DFT-PBEsol run on Be2 Mg1 S5 Zn2 in R3m, (112̄0) surface plane, t_film = 3.7 Å finished: E_vac − E_VBM = 6.47 eV
DFT-PBEsol run on Hf4 Ru5 Zn1 in P4/mmm, point defect Ru_Zn (q = 0), relative to the pure elements, supercell of 40 atoms (remark: doubtful) finished: formation energy = 1.33 eV
DFT (r2SCAN) run on Pd6Ga8Al in R-3, neutral Ga interstitial, 30-atom cell, from the pure elements (remark: doubtful) finished: formation energy = 1.31 eV
optPBE-vdW run on In4 Mg1 Se8 Sn1 in R3m finished: N(E) within ~0.4 eV of EF = 0.220 states/eV per atom
DFT (r2SCAN) run on MoPt6Ni5, (001) film, about 11 Å thick ({110} on the underlying tetragonal axes), with Co for the outermost Ni finished: work function φ = 4.95 eV
DFT (r2SCAN) run on Sr2Rh4Sn3Sb in P-4m2, neutral Sb-on-Rh antisite (site 2 of 3), 30-atom cell, from the pure elements finished: formation energy = 1.32 eV
DFT-PBEsol run on CrCo2 in Cmcm, (001) surface, 7.8 Å film (remark: doubtful) finished: work function φ = 5.11 eV
hybrid DFT (HSE06) run on Ge3 Si4 Sn5 in Pm, point defect P_Si (next to 2 Ge and 2 Si), 1 out of 8 finished: N(E) within ~0.4 eV of EF = 0.130 states/eV per atom
DFT-PBEsol run on Ag4 Al3 Co1 in R3m, point defect Al_Ag (q = 0) (site 1 of 4), relative to the pure elements, supercell of 32 atoms finished: formation energy = 0.13 eV
N12-SX run on RaCd2P2 in P-3m1 finished: calculated band gap Eg = 1.36 eV
optB88-vdW run on B1 C4 Cs1 N4 in C2/c, point defect V_B (q = 0), 40-atom simulation cell finished: calculated maximum bandgap in the neighbourhood of the Fermi energy = 4.543 eV, calculated electronic gap between occupied and empty levels = 0.420 eV
DFT (r2SCAN) run on Al1 Mn1 Pt1 Ti1 in F4̄3m, (110) surface plane, t_film = 8.5 Å (remark: doubtful) finished: net magnetization = 0.50 μB/atom
DFT (r2SCAN) run on F6 Ta1 Tl1 in R3̄, point defect Zn_Tl, 1 out of 4 finished: net spin magnetization integrated over the cell = 1 μ_B, largest local magnetic moment (spin contribution) = 0.420 μ_B
hybrid DFT (HSE06) run on Cr1 Mn4 W1 in F4̄3m, point defect Cu_Cr, 1 out of 4 (remark: doubtful: it includes the strain energy of another functional's geometry) finished: substitution energy = -9.61 eV
DFT-PBEsol run on Sc3Ti2TaN6 in C2/m, V substituting for Ti, 1 in 6 (remark: doubtful) finished: largest local magnetic moment (spin contribution) = 0.548 μ_B
BEEF-vdW run on Ga3 Pt1 Ru2 in P4/mmm finished: N(E) within ~0.4 eV of EF = 0.491 states/eV per atom
GW (G0W0@r2SCAN) run on wurtzite-stannite Cu₂HgSiS₄ finished: calculated maximum bandgap in the neighbourhood of the Fermi energy = 0.997 eV, calculated electronic gap between occupied and empty levels = 0.997 eV
DFT (r2SCAN) run on Mn1 Sb4 Se7 in C2/m, point defect I_Se (next to 1 Mn and 3 Sb), 1 out of 21 (remark: not the ground state; doubtful: the moment doesn't fit the electron count, so bands are partly filled on this k-mesh) finished: net spin magnetization integrated over the cell = 14.51 μ_B, largest local magnetic moment (spin contribution) = 4.356 μ_B
DFT-PBEsol run on Ag1 Au1 Ni7 Pd1 Sr2 in P6̄m2 finished: V/N = 15.7 Å3/atom
PET-OMAD-S (machine-learned potential) run on Hf1 N6 Nb1 Ti4 in P4mm, substitutional vanadium on the hafnium site, 1 out of 4 finished: substitution energy = 1.33 eV
DFT (r2SCAN) run on Mo1 Ru7 in P6̄m2 finished: N(E) within ~0.2 eV of EF = 0.848 states/eV per atom
hybrid DFT (HSE06) run on Ba3Zn4Ga2 in C2/m, neutral Ga-on-Zn antisite (next to 2 Ga and 1 Zn), 27-atom cell finished: N(E) within ~0.4 eV of EF = 0.704 states/eV per atom
optB88-vdW run on C1 Nb1 V2 in Cmcm, (010) surface plane, t_film = 13.2 Å finished: N(E) within ~0.2 eV of EF = 0.744 states/eV per atom
MS-PBEl run on Cu2 Pt3 W1 in P4/mmm finished: N(E) within ~0.2 eV of EF = 0.580 states/eV per atom
r2SCAN+D3(BJ)-ATM run on C3 Mg2 in Pnnm, point defect Li_Mg, 1 out of 16 (remark: doubtful: the moment doesn't fit the electron count, so bands are partly filled on this k-mesh) finished: net spin magnetization integrated over the cell = 0.778 μ_B, largest local magnetic moment (spin contribution) = 0.050 μ_B
DFT (r2SCAN) run on Ti₂GaC MAX phase in P6₃/mmc, point defect Cu_Ti, 1 out of 16 finished: lattice parameter a = 3.063 Å, lattice constant c = 13.33 Å, average bond length at the dopant site (3 nearest neighbors) = 2.168 Å, relative variation of the volume per atom = -0.560 %
BEEF-vdW run on Fe1 Nb14 Pt1 in P4/mmm, point defect V_Nb (q = 0) (site 2 of 5), 32-atom simulation cell finished: N(E) within ~0.4 eV of EF = 0.977 states/eV per atom, near-EF spin polarization = -0.01 %, net spin magnetization integrated over the cell = 2.52 μ_B, largest local magnetic moment (spin contribution) = 1.712 μ_B
PET-OMat-S (machine-learned potential) run on LaRu2In2B in P4/mmm, P substituting for B, 1 in 4 finished: substitution energy = -0.86 eV
hybrid DFT (HSE06) run on ordered Hg₀.₈Zn₀.₂Se₀.₈Te₀.₂ in Imm2, (010) surface plane, t_film = 8.7 Å finished: calculated smallest valence-to-conduction band gap at the same k-point = 1.208 eV
SevenNet-0 (machine-learned potential) run on La2Rh4NiAs3 in C222, Au substituting for Rh (site 2 of 3), 1 in 12 (remark: doubtful: it relaxed to a cell whose proportions differ from the given one's by over 8%) finished: substitution energy = 1.02 eV
hybrid DFT (HSE06) run on Ca3 O8 V2 in C2/m, point defect Co_V, 1 out of 8 finished: calculated maximum bandgap in the neighbourhood of the Fermi energy = 2.467 eV, calculated electronic gap between occupied and empty levels = 2.467 eV, net spin magnetization integrated over the cell = 4 μ_B, largest local magnetic moment (spin contribution) = 2.476 μ_B; vs experiment: undoped Ca3 O8 V2 (R3c): band gap = 3.55 eV (powder, UV-vis diffuse reflectance)
DFT (r2SCAN) run on Ag1 In2 Ni2, (112̄0)-oriented film, ≈9-Å-thick layer finished: calculated band gap Eg = 0.00 eV